Computed values

Task: estimate the AM05 result for Ir2Cu2Rh in #12.
Answer: electronic DOS in a window of about ±0.2 eV centered on the Fermi energy 0.996 states/eV per atom

Task: estimate the TM result for CdZnGe2Sb4 in I-4 (remark: doubtful: it includes the strain energy of another functional's geometry).
Answer: ΔHf 0.10 eV atom⁻¹

Task: estimate the DFT-PBEsol result for Mg2SiO4 in #164 ((0001) in-plane biaxial strain of +1%).
Answer: total energy per atom referenced to zero strain 1.248 meV atom⁻¹ and mean in-plane normal stress in the tension-positive convention 2.236 GPa

Task: estimate the DFT-PBEsol result for MgCd2S2Te in P3m1 (remark: without LO-TO splitting).
Answer: ω_max(Γ) 297 cm-1

Q: What does HSE12s give for Ti2Pt2SnSi in #115?
A: The calculated band gap is 1.29 eV.

Q: What does hybrid DFT (HSE06) give for HfTiRuPtSb2 in #9 (+0.8% strain applied along the [010] axis)?
A: The calculated band gap is 1.53 eV.

Task: estimate the DFT (r2SCAN) result for SrSnPbTe3 in #44 (same cell size and shape as CaSnPbTe3).
Answer: average nearest-neighbour interatomic distance 3.193 Å and average distance from the Sr site to its 6 nearest neighbors 3.258 Å

Task: estimate the MACE-MPA-0+D3(BJ) (machine-learned potential) result for LuH2Br in R-3m.
Answer: lowest Γ-point phonon frequency excluding acoustic modes (imaginary reported as negative) 45.03 cm-1

Task: estimate the Tersoff (force field) result for Si-III.
Answer: volume 18.3 Å³/atom
Experiment gives it a volume of 18.26 Å³/atom (diffraction).

Q: What does DFT (LDA) give for Li2H4O2BrI in #25?
A: The compression modulus is 29 GPa.

Task: estimate the rVV10 result for Pb3GeSe8 in #10.
Answer: electronic DOS in a window of about ±0.4 eV centered on the Fermi energy 0.581 states/eV per atom and largest normal-mode wavenumber at the simulation cell's Brillouin-zone center 146.9 cm-1

Q: What does DFT-PBEsol give for Zn3Se2Te in #21?
A: The volume is 21.8 Å³/atom.